DFT results

formula & space group & case & theory & remark & result & experiment \\
\hline
Hf1 S2 & Fd-3m, cubic & electrons in the conduction band & r²SCAN with spin–orbit coupling & The undoped crystal's own electrons and holes change the coefficient by 10 μV/K or more up to 10¹⁸ per cm³ at 900 K, and the second set's often at heavier doping and lower temperature too. Those values hang on the gap, and on giving electrons and holes the same relaxation time. r2SCAN usually makes a gap too narrow. HSE06 gives these bands a gap of 1.37 eV & thermoelectric power (TEP) at 600 K with doping of 1e+18 per cubic centimetre -516 μV/K; thermoelectric power (TEP) at 600 K with doping of 1e+19 per cubic centimetre -320 μV/K; thermoelectric power (TEP) at 600 K with doping of 1e+20 per cubic centimetre -145 μV/K; thermoelectric power (TEP) at 600 K with doping of 1e+21 per cubic centimetre -49 μV/K & - \\
As1 Bi1 Sr2 Zn1 & P21/m, monoclinic & - & r²SCAN+rVV10 & - & vibrational free energy F_vib at T = 50 K 19 meV atom⁻¹; vibrational free energy F_vib at T = 100 K 12 meV atom⁻¹; vibrational free energy F_vib at T = 200 K -17 meV atom⁻¹; vibrational free energy F_vib at T = 298 K -58 meV atom⁻¹; vibrational free energy F_vib at T = 600 K -226 meV atom⁻¹; vibrational free energy F_vib at T = 1000 K -510 meV atom⁻¹ & - \\
As1 S3 Y1 & Ama2, orthorhombic & - & r²SCAN+rVV10 and r²SCAN & signs depend on the cell's orientation & piezoelectric stress constant (e15) -0.07 C m⁻²; piezoelectric stress constant (e24) 0.15 C m⁻²; piezoelectric stress constant (e31) 0.27 C m⁻²; piezoelectric stress constant (e32) -0.19 C m⁻²; piezoelectric stress constant (e33) -0.13 C m⁻² & - \\
Cl6 K2 W1 & C2/m, monoclinic & - & r²SCAN+U+rVV10 and HSE06 & - & ε_s 6 & - \\
Gd2 O6 Ti1 Zn1 & P21/c, monoclinic & - & r²SCAN & - & average second-order on-site IFC of Gd atoms 210 N/m; average second-order on-site IFC of Zn atoms 136 N/m; average second-order on-site IFC of Ti atoms 333 N/m; average second-order on-site IFC of O atoms 174 N/m & - \\
CoPtO2 & R-3m & - & r²SCAN+U & - & average linear thermal expansion coefficient at 1000 K 7.4 ppm/K; average linear thermal expansion coefficient at 1300 K 7.5 ppm/K & - \\
dolomite-type BaTi(BO3)2 & R-3, rhombohedral & - & r²SCAN & - & max. polar LO freq. 1404 cm⁻¹ & - \\
Sr5(BO3)3Br & C2221 & - & r²SCAN & - & volume per atom 15 A^3/atom & volume 14.71 Å³/atom (diffraction) \\
Be1 Cd1 O2 & I-42d, tetragonal & temperature: 600 K & r²SCAN & - & frequency at 50% cumulative lattice thermal conductivity for 100 nm grains 86 cm⁻¹; frequency at 90% cumulative lattice thermal conductivity for 100 nm grains 478 cm⁻¹ & - \\
Dy2 O7 Ru2 & Fd-3m, cubic & - & PBEsol+U & without LO-TO splitting & highest phonon wavenumber at q = 0 (without LO–TO splitting) 715 cm⁻¹ & - \\
thortveitite-type Cd2V2O7 & - & - & r²SCAN & - & optical permittivity ε_opt 4.27; ionic dielectric constant 7.74; optical index n 2.07; birefringence δ 0.047; optical reflectivity at photon energies below E_g 0.121; α_el 19.3 Å³ per formula unit & - \\
body-centered cubic Ag3PO4 & - & XPS O 1s signal, reference: IrO2, in space group 136 & r²SCAN & - & electron binding energy with the valence band edge E_v taken as zero 530.11 eV; BE shift 0.11 eV; core-level shift in the initial-state approximation -1.70 eV; final-state contribution to the core-level shift 1.81 eV & - \\
Mg2 Nb1 O6 Sc1 & R3, rhombohedral & - & r²SCAN & - & max. polar LO freq. 791 cm⁻¹ & - \\
Ba1 O3 Ti1 & C2/c, monoclinic & temperature: 300 K & r²SCAN & - & median phonon group velocity (heat-carrying modes, κ_max direction) 2.0 km/s; median phonon lifetime (heat-carrying modes, κ_max direction) 1.7 ps & - \\
monoclinic ScOF & P21/c, monoclinic & electrons in the conduction band & r²SCAN with spin–orbit coupling & - & thermoelectric power (TEP) at 300 K with doping of 1e+18 per cubic centimetre -685 μV/K; thermoelectric power (TEP) at 300 K with doping of 1e+19 per cubic centimetre -487 μV/K; thermoelectric power (TEP) at 300 K with doping of 1e+20 per cubic centimetre -298 μV/K; thermoelectric power (TEP) at 300 K with doping of 1e+21 per cubic centimetre -154 μV/K & - \\
Ba2 Ca1 Cu1 F14 Mn2 & C2/c, monoclinic & temperature: 300 K & r²SCAN+U & - & lattice thermal conductivity along the a axis within a single 100 nm grain 0.96 W/m·K; lattice contribution to the thermal conductivity along b within one grain of size 100 nm 1.2 W/m·K; c-axis κ_ph within one 100 nm crystallite 1.1 W/m·K & - \\
Cu3 Er2 S5 Tl1 & Cmcm, orthorhombic & - & r²SCAN & without LO-TO splitting & highest phonon wavenumber at q = 0 (without LO–TO splitting) 350 cm⁻¹ & - \\
ordered Cd0.2Zn0.8O & I-4m2, tetragonal & - & r²SCAN & - & average second-order on-site IFC of Cd atoms 160 N/m; average second-order on-site IFC of Zn atoms 170 N/m; average second-order on-site IFC of O atoms 192 N/m & - \\
F6 Fr2 Gd1 Rb1 & Fm-3m, cubic & - & r²SCAN & has imaginary modes & frequency of the most unstable phonon mode -60 cm⁻¹; ω_max 482 cm⁻¹ & - \\
Co1 F6 Li1 Sr1 & P21/c, monoclinic & - & r²SCAN+U and HSE06 & - & optical permittivity ε_opt 2.25; ionic dielectric constant 5.21; optical index n 1.50; birefringence δ 0.023; optical reflectivity at photon energies below E_g 0.040; α_el 8.20 Å³ per formula unit & - \\
Co1 Cr1 Ni1 O4 & P4122, tetragonal & - & r²SCAN+U & - & mean vibrational frequency 375 cm⁻¹; first-moment Debye temperature 720 K; maximum phonon gap width Δω_max 12 cm⁻¹; zero-point energy correction 69.8 meV atom⁻¹; constant-volume specific heat (Cv, 298 K) 0.562 J/(g K) & - \\
NiIn2Se4 & P1 & at 300 K & r²SCAN+rVV10 & - & 3rd-order/2nd-order force ratio in percent for thermal displacements with classical statistics 21; percentage contribution of four-phonon processes to the scattering of heat-carrying phonons 11; percentage contribution of tunneling to thermal conductivity 3 & - \\
C24H20BNa & I-42m, tetragonal & - & HSE06 & - & optical permittivity ε_opt 2.74; optical index n 1.66; birefringence δ 0.061; optical reflectivity at photon energies below E_g 0.061; α_el 40.1 Å³ per formula unit & - \\
Cl6 Na1 Rb2 Rh1 & P-3m1, trigonal & - & r²SCAN+rVV10 & - & root-mean-square displacement of chlorine along the c axis at 298 K 0.179 angstrom; 298 K rms displacement ⟨u_⊥c²⟩^(1/2) of chlorine atoms 0.147 angstrom & - \\